Calculated properties

GGA-PBEsol gives the band of the Si-H stretch of SiH3 bonded to Si (the lower in wavenumber of 2 such; one mode per cell) at the reacting site after the step SiH4(g) → SiH3* + H* (at an atom of a step's edge and the lower terrace's nearest (bare Si and bare C); with very narrow terraces) on otherwise H-covered 4H-SiC(000-1) with bilayer steps (2.6 nm² cell) (remark: the product may have lower forms) a mean length of the stretching bonds of 1.509 Å.
HSE06 on r2SCAN geometries gives an O atom (bonded to 1 In and 2 Ga; 3.22 Å from the defect) at an O vacancy holding two H (charge 0; as two H on metals; the missing O was bonded to 3 Zn; nearest metals Zn at 1.6 Å, Zn at 2.1 Å, Zn at 2.3 Å, Zn at 3.1 Å and In at 3.7 Å) in melt-quenched amorphous InGaZnO4 (quench rate 270 K/ps) (remark: such values missed their lab check; a learned potential made the glass) a quadrupole coupling C_Q of ¹⁷O of 5.17 MHz.
ωB97M-V//ωB97X-D3(BJ) predicts that the gas-phase dissociation FeI(CO)4 → Fe(CO)4 + I (remark: not checked against measurements; a ground state's spin is unsure) has a bond dissociation energy at 0 K of 2.18 eV.
r²SCAN gives the perfect dislocation of pure screw character in gallium antimonide [F-43m] (Burgers vector 1/2⟨110⟩, line along ⟨110⟩, core structure: glide set, reconstructed with a double period, dipole array with cores 21 Å apart) (remark: this method missed its lab check; the lowest core is split in two, so its energy depends on the cell) a core energy above that of the lowest structure in r2SCAN of 0.042 eV/Å.
PBEsol + Boltzmann transport with a constant relaxation time gives LaZn2Al2 [I4/mmm] (r2SCAN structure) (remark: the same calculation in r2SCAN missed its lab check on Hall coefficients for a constant mean free path; a component's sign depends on the scattering that is assumed) an ordinary weak-field Hall coefficient at 295 K (negative if electron-like) (field along a) of 4.58 ×10⁻¹⁰ m³/C, an ordinary weak-field Hall coefficient at 295 K (negative if electron-like) (field along c) of -0.231 ×10⁻¹⁰ m³/C and an ordinary weak-field Hall coefficient at 295 K (negative if electron-like) (averaged over directions) of 2.98 ×10⁻¹⁰ m³/C.
r²SCAN predicts that Zr9Pt11 [I4/m] has a lattice constant a of 10.432 Å and a lattice constant c of 6.814 Å. When it is measured, a = 10.297, c = 6.888 Å (diffraction).
r²SCAN predicts that near-interfacial V_O in an amorphous Al2O3/In3GaZn2O8 bilayer, both layers amorphous (2.0 Å into the amorphous Al2O3 from interface 1, at a site bonded to 2 Al + 1 In, Fermi level at the VBM of amorphous In3GaZn2O8, against O2 molecules) (remark: one site in one model; includes a wider rearrangement of the stack; not converged with the cell's size; not checked against measurements) has a formation energy (charge +1) of 3.39 eV and a formation energy (charge 0) of 4.77 eV.
r2SCAN+rVV10 predicts that polar orthorhombic (Pca21) Hf0.5Zr0.5O2 with Mg on 6.25% of the cation sites and compensating vacancies on 3.12% of the O sites ((111) film at +2% biaxial strain, one quasi-random Hf15Zr15Mg2O62 cell) has a density of 7.749 g/cm³ and an effective polar phonon frequency of 274 cm-1.
GGA-PBEsol gives the Sc-site vacancy at the Sc-terminated surface of the CsCl-type ScAl(111) slab (ideal cut, lowest-energy termination) (remark: not checked against measurements; this ideal face wouldn't be stable in equilibrium) an effective formation energy (against the bulk, stoichiometric crystal at 300 °C) of 0.31 eV.
transition-state theory on rev-vdW-DF2//r2SCAN+rVV10 gives the reaction Ti(NMe2)4 → Ti(NMe2)3* + NMe2* (Ti(NMe2)4 = tetrakis(dimethylamido)titanium) at a full inhibitor layer of aniline (bound by aniline → C6H6N* + ½ H2; 1.9 per nm²) on Ru (0001), bare (1.57 nm² cell, gas at 10 Pa) (remark: not checked against measurements; from a constrained structure, not a true saddle; the product can fall back, so it assumes a further step that takes 1 s; with estimated vibrations) a log10 of the net rate per site in s⁻¹, ignoring competing reactions (150 °C) of -15.1, a log10 of the net rate per site in s⁻¹, ignoring competing reactions (250 °C) of -16.1 and a log10 of the net rate per site in s⁻¹, ignoring competing reactions (350 °C) of -16.7.
LAK on r2SCAN geometries predicts that an In atom (bonded to 6 O at 2.12 to 2.44 Å) in a-InGaZnO (In:Ga:Zn = 5:1:3) (defect-free, quenched sample 3) (remark: such values missed their lab check, which had only other elements; a learned potential made the glass) has a quadrupole coupling C_Q of ¹¹⁵In of 194 MHz.
HSE06-D3(BJ)//r2SCAN+rVV10 predicts that the reaction O-H* + ZnEt2 → O-ZnEt* + C2H6 (first ligand exchange) on hydroxylated anatase-phase TiO2 (001), terminal OH site density 4.7 per nm² (1.28 nm² cell) (remark: not checked against measurements) has an adsorption energy before reaction (negative if bound) of -0.76 eV, a reaction energy (from the separated reactants to the separated products) of -1.82 eV, a reaction energy (from the separated reactants to the adsorbed products, before desorption) of -2.06 eV and a desorption energy of the gaseous product of 0.24 eV.
DD-PBE0 on HSE06 geometries gives B on Si's site in alpha-quartz SiO2 [P3221] (charge +1, spin 1, about C2 symmetry, nucleus: Si with 4 O at 1.60 to 1.66 Å, 3.55 Å from the atom with the most spin, mean of 2 alike) (remark: a lower, rearranged state exists; HSE06, which gave the structure, may spread the hole too far) a net spin on the atom (in its Voronoi cell) of 0.001 electrons.
r2SCAN-D4/SMD//B3LYP-D4 with 12 explicit outer waters predicts that the reaction [Zn(H2O)6]²⁺ + C2H2N3⁻ ⇌ [Zn(C2H2N3)(H2O)5]⁺ + H2O in aqueous solution (ligand, in any protonation state: 1,2,3-triazole) (remark: the same calculation in ωB97M-V/SMD missed its lab check; the method's mean absolute error on like measurements is 1.9 log units) has a log10 of the binding constant at 25 °C of 5.1.
r²SCAN predicts that Si substituting for Ru at the coincidence interface of RuAl(110) with Si-terminated 3C-SiC(111) (one solute atom per 1.64 nm², matched at 13:20 surface cells, rotated by 16.1°, SiC strained by 0.8% and -1.3%) (remark: this method missed its lab check; an idealized interface, with no sites tried inside the SiC; the host has moments that may be an artifact; includes a transfer of charge that parted faces wouldn't have) has a Rice-Wang change in the work of separation per solute atom (negative if embrittling) (solute on the SiC fracture surface) of 0.12 eV and a change in the work of separation per area (solute on the SiC fracture surface) of 0.01 J/m².
HISS predicts that an O vacancy near an interface of the HfO2/SiO2/Si(110) stack (4.8 Å into the amorphous HfO2 from interface 2, the first interface of SiO2 with HfO2, at a site bonded to 3 Hf, Fermi level at the VBM of Si, against O2 molecules) (remark: one site in one model; not converged with the cell's size; a lower structure may be missing; not checked against measurements) has a formation energy (charge +2) of 4.38 eV.